Calculated properties

## beta-lithium nitride, compare: structure
PBE results
volume per atom (PBE): 8.64 A^3/atom
formation energy (DFT-PBE): -0.360 eV per atom
experiment: Li3N (P6/mmm): volume = 11.36 Å³/atom (diffraction), formation enthalpy = -164.56 kJ/mol, or -0.42639 eV/atom (298 K)

## Ba(OH)2 in C2, compare: structure
PBE results
volume per atom (PBE): 14.34 A^3/atom
formation energy (DFT-PBE): -1.782 eV per atom
experiment: Ba(OH)2 (phase not stated): formation enthalpy = -945 kJ/mol (298 K); Ba(OH)2 (P21/c): volume = 12.65 Å³/atom (10 K, diffraction)

## Bi2GeTe4 in R-3m, compare: mixture
PBE results
volume per atom (PBE): 34.08 A^3/atom
formation energy (DFT-PBE): -0.190 eV per atom
experiment: volume = 29.61 Å³/atom (diffraction), formation enthalpy = -114 kJ/mol

## ThRu3Si2 in P6/mmm, compare: mixture
PBE results
volume per atom (PBE): 16.57 A^3/atom
formation energy (DFT-PBE): -0.730 eV per atom